Crystal, Space group, Case, Functional, Result, experiment
W2MoSi6, "C222, no. 21", -, LDA, cell length a 4.549 Å; lattice parameter b 7.886 Å; c-axis lattice parameter 6.553 Å; volumetric mass density 8.931 g/cm^3; average nearest-neighbour interatomic distance 2.540 Å; average distance between Si and its 10 nearest neighbours 2.595 Å, -
Sn3Ge4SeTe6, "Cm, no. 8", "Ge-site Ga (site 1 of 4), substitution level 1/12", r²SCAN, cell length a 7.854 Å; lattice parameter b 4.251 Å; c-axis lattice parameter 24.92 Å; mean distance between the dopant and its 6 nearest neighbours 3.073 Å; relative change in volume per atom -0.319 %, -
Co3Ni2Si10, "R-3m, no. 166", "Ni-site Au, with 25% gold", r²SCAN, cell length a 3.778 Å; c-axis lattice parameter 47.66 Å; mean distance between the dopant and its 8 nearest neighbours 2.596 Å; relative change in volume per atom 3.610 %, -
ordered Sn0.5Ge0.5S1.5Se0.5, "P1, no. 1", "S-site Br (site 1 of 3), substitution level 1/18", r²SCAN, cell length a 5.980 Å; lattice parameter b 5.950 Å; c-axis lattice parameter 6.295 Å; mean distance between the dopant and its 2 nearest neighbours 2.732 Å; relative change in volume per atom 2.203 %, -
VSnSe4, "P2/m, no. 10", -, PBE+D3(BJ), cell length a 5.675 Å; lattice parameter b 3.559 Å; c-axis lattice parameter 6.641 Å; volumetric mass density 6.014 g/cm^3; average nearest-neighbour interatomic distance 2.539 Å; β (conventional cell) 91.70 deg, -
delafossite copper aluminum oxide, "R-3m, no. 166", "Cu-site Li, substitution level 1/7", r²SCAN, cell length a 2.848 Å; c-axis lattice parameter 16.91 Å; mean distance between the dopant and its 2 nearest neighbours 1.852 Å; relative change in volume per atom -0.023 %, -
ZnAl2, "P-3m1, no. 164", "Zn-site Ga, in-plane biaxial strain of -3%, (0001) orientation (pseudocubic {111}), 1-in-9 substitution", PBE, cell length a 2.741 Å; c-axis lattice parameter 7.154 Å; mean distance between the dopant and its 12 nearest neighbours 2.817 Å; relative change in volume per atom -0.240 %, -
Ga2AlAs3, P21, "Te substituting for As (next to 3 Al and 1 Ga), 1 in 12", r²SCAN, cell length a 4.096 Å; lattice parameter b 6.619 Å; c-axis lattice parameter 10.60 Å; mean distance between the dopant and its 4 nearest neighbours 2.699 Å; relative change in volume per atom 3.144 %, -
Al4As3Sb, Cm, under +1.2% of biaxial strain in the (10-10) plane (on the ordered crystal's own axes), PBEsol, cell length a 7.055 Å; lattice parameter b 4.149 Å; c-axis lattice parameter 13.78 Å, -
ordered PtS0.25Se1.75, -, nanosheet, PBE, cell length a 6.451 Å; lattice parameter b 7.450 Å; thickness between the outermost atoms 2.655 Å, -
FeCo3PtNi3, "Pmm2, no. 25", -, PBEsol, cell length a 3.543 Å; lattice parameter b 5.032 Å; c-axis lattice parameter 5.001 Å, -
magnesium zirconate (MgZrO3), "R3c, no. 161", -, PBE, cell length a 5.325 Å; c-axis lattice parameter 14.37 Å; volumetric mass density 4.618 g/cm^3; average nearest-neighbour interatomic distance 2.051 Å; smallest interatomic separation 2.046 Å, -
copper gallium oxide (CuGaO2), "Pna21, no. 33", -, PBEsol, cell length a 5.338 Å; lattice parameter b 6.444 Å; c-axis lattice parameter 5.424 Å, "a = 5.46, b = 6.61, c = 5.274 Å (293 K, synchrotron powder X-ray diffraction, on the paper's own axes)"
ordered Ta1.5Nb0.5O5, "Pm, no. 6", -, LDA, cell length a 3.850 Å; lattice parameter b 3.807 Å; c-axis lattice parameter 12.90 Å; β (conventional cell) 90.10 deg, -
ordered Sn0.375Si0.625, "R3m, no. 160", "Sn-site Sb (site 1 of 3), biaxial ε∥ = +1.6% on (0001), 8.33% Sb", LDA, cell length a 4.182 Å; c-axis lattice parameter 39.83 Å; mean distance between the dopant and its 4 nearest neighbours 2.677 Å; relative change in volume per atom -0.449 %, -
Pt3Ni5Si4, "P3m1, no. 156", "Si-site Bi (next to 8 Ni and 3 Pt), with 25% bismuth", PBEsol, cell length a 3.872 Å; c-axis lattice parameter 12.85 Å; mean distance between the dopant and its 11 nearest neighbours 2.990 Å; relative change in volume per atom 13.20 %, -
ordered RuP0.5As0.5, "Pmc21, no. 26", -, PBE, cell length a 3.208 Å; lattice parameter b 6.474 Å; c-axis lattice parameter 5.676 Å; volumetric mass density 8.679 g/cm^3; average nearest-neighbour interatomic distance 2.330 Å; smallest interatomic separation 2.263 Å, -
ordered Hf0.5Zr0.5O2, "P21, no. 4", -, PBEsol, cell length a 5.032 Å; lattice parameter b 5.052 Å; c-axis lattice parameter 5.238 Å; volumetric mass density 8.322 g/cm^3; average nearest-neighbour interatomic distance 2.065 Å; β (conventional cell) 90.06 deg, -
TiCoNi2Al2, "Amm2, no. 38", -, PBEsol, cell length a 2.839 Å; lattice parameter b 4.153 Å; c-axis lattice parameter 12.29 Å, -
Mo2Co, "I4/mcm, no. 140", -, PBEsol, cell length a 5.876 Å; c-axis lattice parameter 4.727 Å; volumetric mass density 10.21 g/cm^3; average nearest-neighbour interatomic distance 2.464 Å; smallest interatomic separation 2.364 Å, -
Mg2PCl, "P-6m2, no. 187", -, PBEsol, cell length a 4.481 Å; c-axis lattice parameter 5.163 Å; volumetric mass density 2.127 g/cm^3; average nearest-neighbour interatomic distance 2.582 Å; smallest interatomic separation 2.582 Å, -
Hf2ZrAl, "Pmm2, no. 25", "Hf-site Ta (next to 4 Al, 6 Hf and 2 Zr), substitution level 1/16", r²SCAN, cell length a 3.138 Å; lattice parameter b 4.971 Å; c-axis lattice parameter 5.311 Å; mean distance between the dopant and its 12 nearest neighbours 3.055 Å; relative change in volume per atom -0.797 %, -
PbCdSeTe, "R3m, no. 160", "Te-site Br, substitution level 1/7", PBE, cell length a 4.381 Å; c-axis lattice parameter 21.16 Å; mean distance between the dopant and its 6 nearest neighbours 3.249 Å; relative change in volume per atom 0.266 %, -
MgAl2SiO6, P-3m1, "In substituting for Mg, 1 in 4", PBE+D3(BJ), cell length a 2.969 Å; c-axis lattice parameter 13.41 Å; mean distance between the dopant and its 6 nearest neighbours 2.131 Å; relative change in volume per atom 0.742 %, -
ordered Ta0.5Nb0.5C, "P-6m2, no. 187", "Nb-site W, substitution level 1/9", LDA, cell length a 2.999 Å; c-axis lattice parameter 5.683 Å; mean distance between the dopant and its 6 nearest neighbours 2.202 Å; relative change in volume per atom -0.556 %, -
TaNbAs2P2, Cm, -, PBEsol, cell length a 9.095 Å; lattice parameter b 3.304 Å; c-axis lattice parameter 13.39 Å; volumetric mass density 8.074 g/cm^3; average nearest-neighbour interatomic distance 2.510 Å; β (conventional cell) 96.92 deg, -
ordered Mg0.5Zn0.5Se, "P63mc, no. 186", "Mg-site Sb, with 12.5% antimony", PBEsol, cell length a 4.084 Å; c-axis lattice parameter 13.71 Å; mean distance between the dopant and its 4 nearest neighbours 2.801 Å; relative change in volume per atom 2.089 %, -
silver iodide (AgI), "Fm-3m, no. 225", -, PBEsol, cell length a 5.985 Å, -
AlB2-type chromium diboride, "P6/mmm, no. 191", -, PBEsol, cell length a 2.956 Å; c-axis lattice parameter 2.932 Å; volumetric mass density 5.511 g/cm^3; average nearest-neighbour interatomic distance 1.888 Å; smallest interatomic separation 1.707 Å, "a = 2.969 Å (hexagonal), density = 5.15 g/cm³"
Si7C, P-43m, -, PBEsol, cell length a 5.167 Å, -
zincblende aluminum antimonide, -, -, PBE, cell length a 6.232 Å, "a = 6.142 Å (zincblende, 298 K)"
ordered Hf0.5Zr0.5Mo2, "F-43m, no. 216", -, PBE, cell length a 7.593 Å, -